Within GGA-PBE, AuCu2Y3 (P-3m1) is found to have an average volume per atom of 22 Å3/atom. Within PET-OMat-S (machine-learned potential), purple plague (AuAl2) (Fm-3m) (-0.8% biaxial strain in the (110) plane) is found to have an average volume per atom of 18 Å3/atom. Measurements on unstrained AuAl2 (Fm-3m) find a volume of 18.00 Å³/atom (diffraction). Within GGA-PBE, potassium hexafluoronickelate(IV) (K2NiF6) (Fm-3m) is found to have an average volume per atom of 16 Å3/atom. Within PET-OMAD-S (machine-learned potential), hexagonal diamond (carbon) is found to have an average volume per atom of 6 Å3/atom. When it is measured, the volume is 5.66 Å³/atom (diffraction).